Calculations on HfSSe3V (space group P3m1) with rev-vdW-DF2 yield an electronic DOS in a window of about ±0.4 eV centered on the Fermi energy of 0.454 states/eV per atom, a spin polarization near the Fermi level of 55.43 % and a maximum site-projected spin moment of 1.161 μB.

With PBE+D3(BJ), we obtain for ordered In0.5Ga0.5P0.5Sb0.5 (space group R3m) (uniaxial strain ε = -0.8% along [0001]) a cell volume per atom of 27.4 Å^3/atom.

Measurements on unstrained BaTiO3 (P4mm) find a refractive index of 2.4 (average) and a size of the birefringence of 0.064 (single crystal, at 600 nm). Measurements on unstrained BaTiO3 (tetragonal perovskite, P4mm) find an electronic permittivity of 5.3 (single crystal, ellipsometry). Calculations on rhombohedral BaTiO3 (space group R3m) (+1.5% biaxial strain in the (0001) plane) with GGA-PBEsol yield a lowest q = 0 optical phonon frequency ν_opt (minus sign if imaginary) of 154.3 1/cm, a mean clamped-ion dielectric constant of 5.802, a directionally averaged long-wavelength refractive index of 2.409 and a birefringence Δn (ne − no) of -0.136.

Calculations on ordered WS0.5Se1.5 (space group P-6m2) (uniaxial strain ε = -1% along [11-20]) with PBE+D3(BJ) yield a c of 25.30 Å, a D_calc of 9.225 g/cm³, a ⟨dNN⟩ of 2.490 Å, a shortest S–neighbor distance in the first coordination shell of 2.415 Å, a maximum first-shell bond length around sulfur of 2.422 Å and a mean strain normal to the load axis of 0.157 %.